Within PBE+D3(BJ), NbWS2Se2 in Pm (-0.75% uniaxial strain along [010]) is found to have a longest distance from S to its first shell of neighbours of 2.439 Å and a mean transverse strain of 0.136 %.

cuprite (dicopper oxide) was studied in DFT-PBE, where its volume equals 13.3 Å³/atom. Measurements on it find a volume of 12.96 Å³/atom (diffraction).

Within DFT-PBEsol, AsNbO4 in Pna2_1 (+2.4% strain applied along the [001] axis) is found to have a theoretical smallest direct gap of 2.817 eV.

ScAlN2 in R3m was studied in DFT-PBE (remark: without LO-TO splitting), where its top optical phonon equals 673 cm-1.